Simulation summary

When WC-type ZrS is calculated with r2SCAN, the volume is 17.9 Å³ per atom. When ZrS (P4/nmm) is measured, the volume is 19.88 Å³/atom (diffraction).
We ran PBEsol on Si: silicon with 1 Na added and 3 Si removed, in charge state −1, structure c7d139 and found that its energy from the start is 0.01 eV.
We ran r2SCAN on NpBi2 (Cmmm) and found that its formation energy is -0.49 eV per atom.
When TaCeC$_2$ (Pnma, no. 62) is calculated with PBEsol, the density is 10.28 g/cm³ and the states at Fermi level is 0.57 per eV per atom.